compound; symmetry; system; theory; remark; result; lab value
4H-SiC; P63mc; Pb substituting for Si (site 1 of 2), 1 in 36; SOGGA; doubtful: it includes the strain energy of another functional's geometry; substitution energy 4.86 eV; -
CdGa2O4; P-42m; neutral Cd vacancy, 28-atom cell, from the pure elements; r2SCAN; -; formation energy 5.83 eV; -
Bi3SiTe4Y8; R-3m; neutral missing tellurium atom (V_Te) (site 2 of 2), supercell of 32 atoms; r²SCAN+rVV10; -; density of states within about 0.4 eV of the Fermi level 0.376 states/eV per atom; -
CuIr2Sc3; P4/mmm; neutral antisite scandium on the iridium sublattice (Sc_Ir), supercell of 24 atoms; HSE06; -; density of states within about 0.4 eV of the Fermi level 0.390 states/eV per atom; -
Ru2Rh3Pt4; C2/m; (100) surface, 21.8 Å film; HSE06; doubtful: it includes the strain energy of another functional's geometry; surface energy 2.99 J/m2; -
FeNb8; Fmmm; (010) face, d_slab = 9.7 Å; r2SCAN; -; surface energy 2.39 J/m2; -
GaMgS3SeV; Cm; -; PBEsol+DMFT; -; "largest lasting moment of a d shell in the paramagnet 2.028 μB; largest instantaneous moment of a d shell 2.328 μB"; -
Ba2Ge2RhRu; P-4m2; neutral missing rhodium atom (V_Rh), supercell of 24 atoms; vdW-DF2; -; density of states within about 0.4 eV of the Fermi level 0.671 states/eV per atom; -
NbSi8Ti6Zr; P2/m; neutral missing titanium atom (V_Ti) (site 4 of 4), supercell of 32 atoms; HSE06; -; density of states within about 0.4 eV of the Fermi level 0.418 states/eV per atom; -
BC3Sc3; P4/mmm; (110) face, d_slab = 9.3 Å; PBEsol; -; density of states within about 0.2 eV of the Fermi level 0.266 states/eV per atom; -
In11Sr3; C2/m; thallium atom occupying an indium lattice site (Tl_In) (10-fold site), 1-in-22 replacement; PBEsol; -; density of states within about 0.4 eV of the Fermi level 0.392 states/eV per atom; -
Au2Nb3; I4/mmm; platinum atom occupying a gold lattice site (Pt_Au), 1-in-10 replacement; r²SCAN+SOC; -; density of states within about 0.4 eV of the Fermi level 0.658 states/eV per atom; -
Cu2GaInPt4; I4/mmm; -; r2SCAN; -; "density 15.35 g/cm³; mean distance to the nearest neighbour 2.720 Å; lattice constant a 5.665 Å; lattice constant c 7.363 Å; mean distance from Ga to its 12 nearest neighbours 2.758 Å; mean distance from In to its 12 nearest neighbours 2.758 Å"; -
Cr2Se3; P-31c; -; PBEsol; -; "density of states within about 0.4 eV of the Fermi level 0.366 states/eV per atom; largest spin moment on one atom 2.963 μB"; Cr2Se3 (R-3): ordered moment = 2.6 μB (for Cr, 6.5 K, quoted from the magnetic structure study of Adachi et al.)
As2BiPd7; Fmmm; -; r²SCAN+SOC; -; density of states within about 0.4 eV of the Fermi level 0.455 states/eV per atom; -
Pb8SSe3Te4; R-3m; -; HSE06; -; "calculated widest gap near the Fermi level 0.947 eV; calculated gap between filled and empty levels 0.947 eV"; -